| Formula | Space group | Theory | Result | lab value |
|---|---|---|---|---|
| Bi1 O8 V2 Y1 | I-4m2 | r2SCAN meta-GGA | theoretical band gap 3.06 eV | Bi0.5Y0.5VO4 (alloy, I41/amd): band gap = 2.7 eV (diffuse reflectance onset) |
| Ca4 Cl6 O1 | P6_3mc | r2SCAN meta-GGA | density 2.66 g/cm³; energy above competing phases -22 meV/atom; cohesive energy 4.57 eV/atom | - |